DFT results

Task: estimate the MACE-MPA-0 (machine-learned potential) result for cubic BaINaO6Sr (space group F-43m).
Answer: formation energy -1.95 eV/atom

Task: estimate the r2SCAN meta-GGA result for As_N (site 4 of 4) in trigonal C3N4Nb4W3 (space group P3m1) (25% As).
Answer: lattice constant a 2.979 Å, lattice constant c 20.98 Å, mean distance from the doped site to its 6 nearest neighbours 2.578 Å and change in volume per atom 7.459 %

Q: What does DFT (PBEsol) give for monoclinic Ag2Se3Si (space group P21/c)?
A: The mean electron effective mass is 0.13 m_e.

Q: What does DFT (PBEsol) give for neutral Pd_Ni (11-fold site) in monoclinic As4Ni3PdZr3 (space group Pm) (33-atom cell, from the pure elements)?
A: The formation energy is -0.08 eV.

Task: estimate the r2SCAN meta-GGA result for monoclinic ordered In1.5Al0.5NP (space group Cm).
Answer: density of states within about 0.4 eV of the Fermi level 0.062 states/eV per atom

Q: What does r2SCANh give for a neutral Se-on-Ge antisite in GeSe2 (space group I-42d) (30-atom cell)?
A: The calculated widest gap near the Fermi level is 1.719 eV and the calculated gap between filled and empty levels is 1.719 eV.
Experimentally, undoped GeSe2 (amorphous) has an optical gap of 2.2 eV (optical absorption).

Task: estimate the HSE06 hybrid DFT result for trigonal Ga2Ge2La (space group P-3m1).
Answer: density of states within about 0.4 eV of the Fermi level 0.274 states/eV per atom

Task: estimate the r2SCAN meta-GGA result for Cl_S in cubic ordered Hg0.25Zn0.75S (space group P-43m) (6.25% Cl).
Answer: lattice constant a 5.562 Å, mean distance from the doped site to its 4 nearest neighbours 2.651 Å and change in volume per atom 2.276 %

Task: estimate the evGW0@PBEsol result for orthorhombic ordered Cd0.5Zn0.5S (space group Pmc21).
Answer: calculated smallest direct gap 2.661 eV

Task: estimate the DFT (PBEsol) result for hexagonal AlNV2 (space group P63/mmc).
Answer: elastic constant C33 357.6 GPa, elastic constant C44 152.8 GPa, Poisson's ratio (Hill average) 0.209, longitudinal speed of sound in a polycrystal 8.473 km/s, transverse speed of sound in a polycrystal 5.140 km/s and elastic Debye temperature 751.3 K

Q: What does DFT (PBEsol) give for monoclinic AgGaSSe (space group Pc)?
A: The bulk modulus is 65 GPa.

Q: What does r2SCAN+SOC give for Lu_Sc (next to 8 Mg and 6 Sc) in tetragonal CaMg5Sc4 (space group P4/mmm) (1 in 16)?
A: The substitution energy is 0.01 eV.

Task: estimate the r2SCAN meta-GGA result for rhombohedral Hf5N4 (space group R-3m).
Answer: density of states within about 0.4 eV of the Fermi level 0.403 states/eV per atom

Q: What does DFT (PBEsol) give for the (110) facet of cubic NiPbTh (space group F-43m) (11.6 Å film)?
A: The work function is 3.58 eV.

Q: What does r2SCAN+D3(BJ)-ATM give for trigonal Cu2Sb4Sr3Zn2 (space group P-3m1)?
A: The calculated gap between filled and empty levels is 0.000 eV.

Q: What does HSE06 hybrid DFT give for tetragonal SnTe3 (space group P4/mmm)?
A: The density of states within about 0.2 eV of the Fermi level is 0.410 states/eV per atom.

Q: What does evGW0@PBEsol give for monoclinic gallium(III) sulfide?
A: The calculated widest gap near the Fermi level is 3.237 eV and the calculated gap between filled and empty levels is 3.237 eV.
When it is measured, the band gap is 3.05 eV (monoclinic, single crystal, 300 K, thermoreflectance).

Task: estimate the r2SCAN meta-GGA result for the (110) facet of monoclinic Ga5Mg (space group C2/m) (11.0 Å film).
Answer: work function 4.30 eV

Q: What does HSE06 hybrid DFT give for neutral V_Ga in hexagonal AuGa3Mg3Pd2 (space group P-62m) (27-atom cell, from the pure elements) (remark: doubtful: it includes the strain energy of another functional's geometry)?
A: The formation energy is 1.12 eV.

Task: estimate the r2SCAN meta-GGA result for the (101) facet of tetragonal TiW2 (space group I4/mmm) (11.9 Å film).
Answer: surface energy 3.16 J/m2

Q: What does rVV10 give for neutral V_Te (site 3 of 3) in trigonal MoSeTe3Zr (space group P3m1) (24-atom cell) (remark: doubtful: the average over energy may be far from the value at the Fermi level itself, and can even change the other way)?
A: The density of states within about 0.4 eV of the Fermi level is 0.326 states/eV per atom.

Task: estimate the HSE06 hybrid DFT result for neutral V_K in monoclinic CdK2N12 (space group C2/m) (45-atom cell) (remark: doubtful).
Answer: net spin moment of the cell 1 μB

Task: estimate the DFT (PBEsol) result for monoclinic Cd3Pb4S3Se4 (space group Cm) (remark: doubtful: the gap is so narrow that the bands may be inverted).
Answer: mean electron effective mass 0.25 m_e

Q: What does DFT (PBEsol) give for neutral V_Al (next to 3 N and 1 P) in monoclinic Al2In2N3P (space group Pm) (32-atom cell)?
A: The density of states within about 0.4 eV of the Fermi level is 0.203 states/eV per atom.